GGA-PBEsol predicts that InAlSiS4 (space group I222) has a density of 2.91 g/cm³ and an energy above competing phases of 7 meV/atom. Measurements on VP2O7 (P21) find a volume of 12.38 Å³/atom (diffraction). r²SCAN gives VP2O7 (space group P212121) a volume of 13.0 Å³/atom. G0W0@r2SCAN predicts that Tl2Si2O7 (space group C2/m) has a theoretical band gap by G0W0 of 3.22 eV. r²SCAN predicts that Pb2ZnSi2O7 (space group Fddd) (remark: without LO-TO splitting) has a top optical phonon of 1031 cm-1. r2SCAN+rVV10 gives CuHgBeGaTe4 (space group I-4) a shear modulus of 26 GPa and a Young's modulus of 68 GPa. derived from HSE06, and from the study of self-trapping (r2SCAN, with the carrier's self-interaction removed), with any spin-orbit correction gives Mg3Si2S6 (space group P-31c) a theoretical band gap, with any spin-orbit shift, less the depth of the self-trapped hole's level of 2.99 eV. r2SCAN+rVV10 predicts that Se16O31 (space group P1) has an energy of formation of -0.72 eV/atom. r2SCAN+rVV10 predicts that MgCdBe2Te4 (space group I-4) has a net moment of 0.00 μB/atom. r²SCAN predicts that Tc33Ni9Pd22 (space group P-6m2) has a bulk modulus of 254 GPa. r²SCAN predicts that CrRh2Te4 (space group C2/m) has a shear modulus of 35 GPa and a Young's modulus of 90 GPa. r²SCAN predicts that a dilute O solute in HfTaC (space group Pnma) has a heat of solution of O on C's site of -4.70 eV, a heat of solution of O on C's site at saturation of 0.95 eV and a change of volume by one atom of O on C's site of -2.9 Å³. r2SCAN+rVV10 predicts that the (11-1) surface plane of TlO(OH) (space group P21/c) has a surface energy of 0.84 J/m2. r²SCAN predicts that KPt4Ge12 (space group Im-3) has an energy of the cheapest swap of two unlike atoms of 1.23 eV. GGA-PBEsol predicts that Zr7RhCdIn (space group P4/mmm) has a shear modulus of 48 GPa and a Young's modulus of 125 GPa. r2SCAN+U gives Y8WMo7O24 (space group P1) an energy of formation of -2.94 eV/atom. r2SCAN+rVV10 gives SrCu2SiSe4 (space group P3121) (face: (0 1 2)) a surface energy of the lowest termination of (012) of 0.59 J/m².